Computed values

| crystal | space group | system | theory | remark | calculated bandgap [eV] | measured |
|---|---|---|---|---|---|---|
| monoclinic Ni8GeSi7 | Pm | uniaxially strained by +3% along [100] | PBE | - | 0.00 | - |
| ScInSiGeO7 | C2 | C2 order with 100% unlike pairs | PBE | - | 3.14 | - |
| rhombohedral NbTaLiNaO6 | R3 | +1% (10-10) biaxial strain | PBE | - | 3.18 | - |
| tetragonal FeCaCO2 | P4/mmm | in the SrFeCO2 lattice | rev-vdW-DF2 | - | 0.00 | - |
| HfZr3S8 | P1 | - | TPSS | - | 0.82 | - |
| trigonal SnSi4C5 | P3m1 | +1.5% biaxial (11-20) strain at constant perpendicular cell length | B3LYP | - | 2.07 | - |
| PbSnO3 | Amm2 | - | GW (G0W0 from PBE) | - | 2.08 | PbSnO3 (Fd-3m): band gap 2.8 eV (powder, UV-vis diffuse reflectance) |
| orthorhombic PtAgW2 | Pmm2 | in the W2CoPt lattice | r2SCAN | - | 0.00 | - |
| HfGeSi2O8 | Pmmm | +3.6% uniaxial strain along [100] | PBE | - | 1.54 | - |
| trigonal ZnCdS2 | P3m1 | - | HSE06 | - | 2.42 | - |
| half-Heusler FeTaSb | - | - | PBE | - | 0.87 | band gap 0.53 eV (room-temperature FTIR reflectance) |
| Rb2KAsF6 | Fm-3m | - | r2SCAN | - | 4.99 | - |
| monoclinic GeC3O8 | C2 | - | PBEsol | - | 3.94 | - |
| CdMg3S2Se2 | P3m1 | - | PBEsol | - | 1.67 | - |
| FePtNi6 | P4/mmm | - | WC | - | 0.00 | - |
| PbAl2ZrO6 | R32 | at 4.5 GPa | PBEsol | - | 2.04 | - |
| orthorhombic AlNa3CSe | Ima2 | -2% (001) biaxial strain | HSE06@PBE | - | 1.27 | - |
| monoclinic AlTi4Si3 | Pm | -1.6% (010) biaxial strain | r2SCAN | - | 0.00 | - |
| orthorhombic Cd4Se2STe | Pmm2 | uniaxially strained by +3% along [100] | HSE06@PBE | - | 1.21 | - |
| tetragonal Ga2Zn2K | P4/nmm | - | PBEsol | - | 0.00 | - |
| monoclinic Zr4GeSb7 | Pm | +0.8% (001) biaxial strain | PBEsol | - | 0.00 | - |
| monoclinic GaAuCl4 | C2/m | 3 GPa | PBE+D3 | - | 2.07 | - |
| zinc blende CuI | - | - | optB88-vdW | - | 1.11 | band gap 3.1 eV (zincblende) |
| trigonal SnO2 | P3_121 | -0.5% (10-10) biaxial strain | PBE0 | doubtful: the k-points may have missed a band edge, or a crossing of bands | 4.17 | unstrained SnO2 (phase not stated): band gap 3.5 eV (before swift heavy ion irradiation) |